Computed values

Formula & Space group & System & expt. & Method & Result \\
\hline
Ga12Pt7Sr2 & #174 & - & - & DFT-r2SCAN & density 10.74 g/cm³; energy above competing phases 20 meV/atom; cohesive energy 4.43 eV/atom; states at Fermi level 0.27 per eV per atom \\
CoGeTh & #62 & - & - & DFT-r2SCAN & formation energy -0.56 eV per atom \\
Ba8Bi5S & #82 & - & - & DFT-r2SCAN & formation energy -1.32 eV per atom \\
MgSc2 & #63 & - & - & r2SCAN+rVV10 & elongation of the equilibrium shape 1.03; flatness of the equilibrium shape 1.16; share of the equilibrium shape on its main form of face 38 %; mean surface energy of the equilibrium shape 1.212 J/m²; formation energy of a 5 nm particle 0.209 eV per atom; sphericity of the equilibrium shape 0.94 \\
In3Rh4Sc & #229 & - & - & DFT-r2SCAN & volume 16.4 Å³ per atom \\
B4SmTa & #55 & - & - & r2SCAN+rVV10 & shear modulus 188 GPa; Young's modulus 437 GPa \\
CrNiO8Pr2Sr2 & #38 & - & - & r2SCAN+rVV10 & electrons' distance to the next band at their edge 2.86 eV; holes' least distance to the next band, among the states near their edge 0.08 eV; hole mass in the lightest direction 0.42 mₑ; distance from the holes' edge to the other spin's 0.46 eV; holes' distance to the next band at their edge 0.34 eV \\
ordered Hf0.875Zr0.125O2 & #2 & F_O & - & the study of a defect in HSE06 (with r2SCAN's lattice and size correction) & defect's donor level by HSE06, below the conduction-band bottom 0.48 eV; defect's deepest level by HSE06, from the nearer band edge 0.48 eV \\
Mo3S3I & R-3 & neutral Mo vacancy & - & r2SCAN+rVV10 & change of the net moment by a vacancy 0.00 μB \\
KLaS4Si & #4 & - & - & DFT-HSE06 & computed band gap 3.74 eV \\
Ga4HgP4Se & #160 & - & - & HSE06+D3 & volume 21.1 Å³ per atom \\
Bi7MoS48Sb24 & #8 & - & - & r2SCAN+rVV10 & shear modulus 16 GPa; Young's modulus 41 GPa \\
CoGeTi & #189 & - & - & DFT-r2SCAN & volume 13.7 Å³ per atom \\
CsTl5Bi2 & Immm & - & - & DFT-r2SCAN & density 8.74 g/cm³; energy above competing phases 44 meV/atom; cohesive energy 2.08 eV/atom; states at Fermi level 0.39 per eV per atom \\
Ga3Sr2 & #63 & (010) surface plane & - & DFT-r2SCAN & surface energy 0.40 J/m² \\
orthorhombic yttrium indium oxide & - & - & - & r2SCAN+rVV10 & shear modulus 65 GPa; Young's modulus 173 GPa \\
GaNSr2 & #63 & (011) surface plane & - & DFT-r2SCAN & work function 2.22 eV \\
Ca2SnO4 (calcium orthostannate) & #55 & - & band gap 5.05 eV & DFT-HSE06 & computed least direct gap 4.62 eV \\
CdHg2S2Se & #44 & - & - & r2SCAN+rVV10 & formation energy -0.39 eV per atom \\
Cu2ZrSe2S & C2/m & - & - & DFT-r2SCAN & magnetic moment 0.00 μB per atom \\
AlC3Mo2Nb2 & #156 & NSP calculation & - & DFT-r2SCAN & volume 12.4 Å³ per atom \\
eta-N3Ta2 & - & - & - & DFT-r2SCAN & volume 9.9 Å³ per atom \\
AlCuPt3 & #63 & (131) surface plane & - & DFT-r2SCAN & work function 4.95 eV \\
CoKN & #62 & NSP calculation & - & DFT-r2SCAN & computed band gap 0.00 eV \\
IrO16Ru7 & #71 & (110) surface plane & - & DFT-r2SCAN & surface energy 1.80 J/m² \\
Pt2Cu2Be & I4/mmm & - & - & DFT-r2SCAN & volume 12.2 Å³ per atom \\
LaHf3N4 & R-3m & - & - & DFT-r2SCAN & volume 12.9 Å³ per atom \\
Mn3Ta & #156 & (10-10) surface plane & - & DFT-r2SCAN & surface energy 2.27 J/m² \\
cubic InSc3 & - & - & InSc3 (P63/mmc): volume 23.13 Å³/atom (diffraction) & DFT-r2SCAN & volume 23.2 Å³ per atom \\
Pd5Ta & #12 & (11-2) surface plane & - & DFT-r2SCAN & work function 4.81 eV \\
cubic perovskite barium bismuthate & - & (110) surface plane & - & DFT-r2SCAN & surface energy 0.51 J/m² \\
B8BiFe6O24Y & #3 & - & - & r2SCAN+U & formation energy -2.33 eV per atom \\